Computed values

wurtzite-stannite Cu2CdGeS4
functional: r2SCAN
average volume per atom: 20 Å³/atom
measured: volume 19.85 Å³/atom (diffraction)

Cu (space group Fm-3m)
functional: r²SCAN+rVV10
average volume per atom: 11 Å³/atom
measured: volume 11.81 Å³/atom (diffraction)

half-Heusler TaRuSb
functional: r2SCAN
aa component of the lattice thermal conductivity tensor at 300 K (BTE with r2SCAN force constants): 22.43 W/(m K)
lattice thermal conductivity along the b axis at 300 K (BTE, r2SCAN): 22.43 W/(m K)
lattice thermal conductivity along [001] at 300 K obtained by solving the BTE with r2SCAN force constants: 22.43 W/(m K)
phonon MFP at 50% of cumulative κL at 300 K from the Boltzmann transport equation with r2SCAN: 55.3 nm
lattice contribution to the thermal conductivity at 300 K (directional average, single isotope per element, r2SCAN + BTE): 22.74 W/(m K)
four-phonon (4ph) share of scattering among the phonons responsible for heat transport at 300 K from the Peierls–Boltzmann equation in r2SCAN: 2.6 %

(13-3)-oriented CuSi2P3 surface (space group Cc)
functional: r²SCAN+rVV10
surface energy σ: 1.1 J/m²

intermetallic ScMo (space group P4/nmm)
functional: r2SCAN
line resistivity at 8 nm linewidth and 300 K (square cross-section, r2SCAN with any spin-orbit coupling correction): 28.1 micro-ohm cm
electron Drude lifetime τD at T = 300 K from r2SCAN, with spin–orbit correction if any: 17.3 fs
phonon-limited electrical resistivity at 77 K from the Ziman formula: 2.42 micro-ohm cm
plasma frequency (r2SCAN, with any SOC correction): 3.86 eV
temperature coefficient of the phonon-limited resistivity at 300 K (r2SCAN, with any spin-orbit correction): 0.374 % per K
maximum-to-minimum directional resistivity ratio from r2SCAN with any spin-orbit coupling correction: 2.77

Ga3BO6 (space group Pnma), temperature: 300, mass of: Ga, mass: 52.0
functional: Boltzmann equation in r²SCAN, with Ga's mass set to 52
average lattice thermal conductivity at 300 K (BTE, r2SCAN) with the atomic mass of one element changed: 5.51 W/(m K)
largest principal value of the r2SCAN BTE lattice thermal conductivity tensor at 300 K with the mass of one element artificially altered: 6.28 W/(m K)
smallest principal component of the lattice thermal conductivity tensor at 300 K from the Boltzmann transport equation with r²SCAN and a modified mass for one element: 4.74 W/(m K)
κL,max/κL,min at 300 K (r²SCAN, BTE, mass of one element modified): 1.32
κ_lat (avg., isotopically pure, 300 K, r2SCAN-BTE, mass of one element modified): 5.59 W/(m K)
mean phonon Γ/ω at 300 K (r2SCAN BTE, atomic mass of one species altered): 1.94 %

potassium silver tantalum telluride (K2AgTaTe4) (space group Fddd)
functional: r²SCAN+rVV10
incompressibility: 19 GPa

MgCuZn (space group Imma)
functional: r2SCAN
modulus of rigidity: 60 GPa
Young modulus: 148 GPa

Sc7C2Cl10 (space group C2/m)
functional: r2SCAN
incompressibility: 35 GPa

Na2MgHf(PO4)2(SO4) (space group Cc), (11-1) surface plane
functional: r2SCAN
surface energy σ: 0.6 J/m²

WGeAs (space group C2/m)
functional: r2SCAN
density ρ: 10.87 g cm⁻³
E_hull (compound itself excluded from the hull): 48 meV/atom
cohesion energy: 4.91 eV/atom
N(EF): 0.11 per eV per atom

(11-2)-oriented BaSiP2 surface (space group C2/c)
functional: r2SCAN
surface energy σ: 0.7 J/m²

intermetallic PtAg3 (space group Pm-3m)
functional: r2SCAN
r2SCAN plasma frequency: 7.14 eV
ρ(300 K) for 8 nm × 8 nm wire from r2SCAN: 16.6 micro-ohm cm
ρph(77 K) from Ziman's formula with r2SCAN: 0.49 micro-ohm cm
Drude momentum relaxation time at T = 300 K calculated with r²SCAN: 36.5 fs
temperature coefficient of resistivity (TCR) due to electron-phonon scattering at 300 K, calculated with r2SCAN: 0.350 % per K
resistivity anisotropy ρ_max/ρ_min (r2SCAN): 1.00

sodium manganese oxide (Na2Mn3O7) (space group P-1)
functional: Boltzmann equation in r²SCAN+U
remark: without scattering by spins
κl,avg (300 K, phonon BTE, r2SCAN+U): 7.88 W/(m K)
average lattice thermal conductivity at 300 K for a grain size of 50 nm (r2SCAN+U): 4.0 W/(m K)

lanthanum zinc silicide (La6ZnSi2) (space group Immm), (011) surface plane
functional: r2SCAN
surface energy σ: 0.9 J/m²

BaZn2(PO4)2 (space group P21/c)
functional: HSE06
calculated min. direct gap: 6.12 eV
calculated band gap including spin-orbit coupling: 6.12 eV

plutonium germanide (PuGe3) (space group Pm-3m)
functional: r2SCAN
density ρ: 9.94 g cm⁻³
E_hull (compound itself excluded from the hull): 16 meV/atom
cohesion energy: 4.11 eV/atom
N(EF): 0.79 per eV per atom
measured: density 10.07 g/cm³ (AuCu3 type, X-ray)

orthorhombic MgSiN2 (space group Pna21)
functional: PBEsol
average volume per atom: 11 Å³/atom

cesium thorium telluride (CsTh3Te6) (space group P-31m)
functional: r²SCAN+rVV10
calculated energy band gap: 0.0 eV

Ba3TaAs3O (space group Pnma)
functional: strained cells' levels (r²SCAN, without spin-orbit coupling)
hole deformation potential: 2.2 eV

(01-15)-oriented CdZnTeS surface (space group R3m)
functional: r2SCAN
remark: may be polar
surface energy σ: 0.5 J/m²

(011)-oriented intermetallic ZrTiPd surface (space group Amm2)
functional: r2SCAN
surface energy σ: 1.8 J/m²

potassium lanthanum sulfide (KLaS2) (space group R-3m)
functional: r²SCAN+rVV10
density ρ: 3.51 g cm⁻³
E_hull (compound itself excluded from the hull): -108 meV/atom
cohesion energy: 5.03 eV/atom

(110)-oriented ferroelectric NaNO2 surface
functional: r2SCAN
surface energy σ: 0.2 J/m²

K2Na3SiP3 (space group Pnma)
functional: HSE06+D3
calculated min. direct gap: 1.58 eV
density ρ: 2.11 g cm⁻³
E_hull (compound itself excluded from the hull): 23 meV/atom

Mg2CdZn2Te5 (space group C2)
functional: r2SCAN
r2SCAN-calculated ε_inf: 6.45

MgSn2O3 (space group Pnma)
functional: r2SCAN
density ρ: 5.47 g cm⁻³
E_hull (compound itself excluded from the hull): 101 meV/atom
cohesion energy: 4.62 eV/atom

(221)-oriented L12 NiPt3 surface (space group Pm-3m)
functional: r2SCAN
work function Φ: 5.1 eV

calcium yttrium titanium oxide (Ca3YTi4O12) (space group Pm), (121) surface plane
functional: r²SCAN+rVV10
surface energy σ: 1.6 J/m²

chalcopyrite CuGaTe2
functional: r²SCAN+rVV10
r2SCAN Boltzmann-transport lattice thermal conductivity κl along the best-conducting direction at 300 K: 13.16 W/(m K)

zirconium niobium antimonide (ZrNbSb) (space group I4/mmm)
functional: r2SCAN
luminous transmittance in daylight (200 nm film): 0.00 %
negative of the ratio of the real to the imaginary part of the permittivity at 555 nm: 0.00
555 nm reflectivity: 54 %
ΔR between polarizations at 555 nm: 1 points

magnesium tin oxide (MgSn2O5) (space group Cc)
functional: HSE06
calculated min. direct gap: 3.83 eV